DFT results

face-centered cubic elemental silver by r2SCAN+SOC → mean atomic volume 17.3 Å3/atom; vs experiment: volume = 17.06 Å³/atom (diffraction)
HfZrTiN3 in No. 44 by PET-OMAD-S (machine-learned potential) → mean atomic volume 10.9 Å3/atom
yttria (Y2O3) in No. 114 by CHGNet 0.3.0 (machine-learned potential) → mean atomic volume 18.6 Å3/atom; vs experiment: Y2O3 (Ia-3): volume = 14.87 Å³/atom (diffraction)
zincblende cadmium selenide in No. 216 by MS2 → mean atomic volume 28.5 Å3/atom; vs experiment: CdSe (P63mc): volume = 28.05 Å³/atom (diffraction)
K2ZrMoSe6 in No. 123, at 6 GPa by DFT-PBE → mean atomic volume 25.3 Å3/atom
Mo2TeS3 in Cm, +2% uniaxial strain along [001] by PBE+D3(BJ) → mean atomic volume 19.2 Å3/atom
LaScBiAlO6 in No. 146, -3.6% [1-100] uniaxial strain by DFT-PBE → mean atomic volume 13.2 Å3/atom
LiCo2S2O2 in No. 8, +1.6% (001) biaxial strain by DFT-PBEsol → mean atomic volume 11.8 Å3/atom
In3GaP4 in P-43m, -2% biaxial strain in the (001) plane by DFT-PBEsol → mean atomic volume 23.5 Å3/atom
Sn3GeSi2N8 in Pm, +1% biaxial strain in the (100) plane by DFT-PBE → mean atomic volume 14.0 Å3/atom
HZO (HfZrO4) in No. 65 by MACE-MPA-0 (machine-learned potential) → mean atomic volume 13.0 Å3/atom
tetranickel nitride (Ni4N) in No. 215, +1% (001) biaxial strain by PET-OMAD-S (machine-learned potential) → mean atomic volume 10.4 Å3/atom
YHf2Zr in No. 25 by PET-MAD-S 1.6 (machine-learned potential) → mean atomic volume 24.6 Å3/atom
TaNbCo4 in P-3m1, -1% biaxial strain in the (0001) plane by DFT-PBE → mean atomic volume 12.5 Å3/atom
YLuTa2O8 in C2, -2.4% biaxial strain in the (001) plane by DFT (r2SCAN) → mean atomic volume 11.8 Å3/atom
MnNi3 in No. 187 by DFT-PBEsol → mean atomic volume 10.3 Å3/atom; vs experiment: MnNi3 (Pm-3m): volume = 11.60 Å³/atom (diffraction)
cubic double perovskite Sr2CdWO6 in Fm-3m, at 2 GPa by DFT-PBE → mean atomic volume 14.2 Å3/atom
TaIrS4 in No. 31, +0.8% (001) biaxial strain by PET-MAD-S 1.6+D3(BJ) (machine-learned potential) → mean atomic volume 19.7 Å3/atom
In2B2N3P in No. 8 by MACE-MPA-0 (machine-learned potential) (remark: doubtful: it relaxed to a cell whose proportions differ from the given one's by over 8%) → mean atomic volume 12.2 Å3/atom
Sr2TiSnO6 in Fm-3m by DFT-PBE → mean atomic volume 13.1 Å3/atom
Ge2SSe in No. 9 by rev-vdW-DF2 → mean atomic volume 22.4 Å3/atom
SnSi3 in No. 164 by PET-OMat-S (machine-learned potential) → mean atomic volume 23.9 Å3/atom
gold (Au) in No. 225 by DFT-PBE → mean atomic volume 18.0 Å3/atom; vs experiment: volume = 16.96 Å³/atom (diffraction)
Nb2S5 in No. 10 by DFT-PBE → mean atomic volume 24.7 Å3/atom
rocksalt cadmium(II) oxide by DFT-PBEsol → mean atomic volume 13.0 Å3/atom; vs experiment: volume = 12.94 Å³/atom (diffraction)
hafnium titanate (HfTiO4) in No. 119, at 15 GPa by PBE+U → mean atomic volume 12.2 Å3/atom
Fe2CoNi in No. 51, +2% (010) biaxial strain by DFT-PBEsol → mean atomic volume 10.9 Å3/atom
D019 Fe3Sn in P63/mmc, +0.5% biaxial strain in the (0001) plane by PET-OMat-S (machine-learned potential) → mean atomic volume 14.0 Å3/atom; vs experiment: unstrained Fe3Sn (P63/mmc): volume = 13.98 Å³/atom (diffraction)
Na2PdO6 in No. 148 by LAK → mean atomic volume 11.3 Å3/atom
TaNbC2 in No. 12, C2/m ordering by PET-MAD-S 1.6 (machine-learned potential) → mean atomic volume 11.2 Å3/atom
CoGa2 in No. 123 by DFT-PBEsol → mean atomic volume 13.8 Å3/atom
anti-K2NiF4-type Ba4As2O by MACE-MPA-0 (machine-learned potential) → mean atomic volume 33.7 Å3/atom